Computed values

WC run on Cu2Au3Sn (C2/m) finished: near-Fermi-level density of states (DOS, window half-width ≈ 0.4 eV) = 0.318 states/eV per atom
r²SCAN+D3(BJ) run on MgCdZn2Se4 (I-42m) finished: me* = 0.15 m_0
vdW-DF-cx run on Ir3Zn intermetallic (P4/mmm, No. 123) finished: near-Fermi-level density of states (DOS, window half-width ≈ 0.2 eV) = 0.690 states/eV per atom, mean magnitude of the group velocity on the Fermi surface = 5.084 10⁵ m/s
GGA-PBEsol run on lithium barium zirconium oxide (Li2BaZrO4) (I-42m, No. 121) finished: bulk modulus B0 = 74 GPa
MS0 run on MnP-type PdSi finished: mean atomic volume = 14.5 A^3/atom; vs experimental value: volume 14.65 Å³/atom (diffraction)
SevenNet-0 (machine-learned potential) run on TaSi2 (Fddd), +4.5% shear strain between [100] and [001] finished: strain energy Es = 5.676 meV atom⁻¹, tangential stress = 2.741 GPa
GAM run on CsO (Cmce), +1.5% uniaxial strain along [010] (remark: without LO-TO splitting) finished: maximum zone-center phonon frequency (no LO-TO splitting) = 754 1/cm; vs experimental value: unstrained CsO (Immm): highest zone-centre phonon 742 cm⁻¹ (by Raman scattering)
HSEsol run on TaNbCu3Al3 intermetallic (P4mm, No. 99), (001) biaxial strain, ε = +1.5% finished: mean atomic volume = 14.7 A^3/atom
PET-OMAD-S (machine-learned potential) run on RhSn2 intermetallic (Fm-3m, No. 225) finished: minimum optical phonon frequency ω_min at the Γ point (imaginary modes negative) = 143.6 1/cm
MACE-MPA-0 (machine-learned potential) run on tungsten vanadium nitride (WV3N4) (Pmm2, No. 25) finished: Voigt–Reuss–Hill shear modulus = 124.5 GPa, isotropic Young's modulus in the Voigt–Reuss–Hill (VRH) scheme = 327.1 GPa, ν_VRH = 0.313, polycrystalline longitudinal sound velocity = 7.145 km s⁻¹, vt (polycrystal) = 3.726 km s⁻¹, Debye temperature from elastic constants = 594.8 K
r²SCAN+rVV10 run on AuCoP (F-43m) finished: magnetization M = 0.52 μB per atom
TASK run on S2Sc2Te (Immm, No. 71), (100) biaxial strain, ε = +3% finished: theoretical VBM–CBM gap = 1.41 eV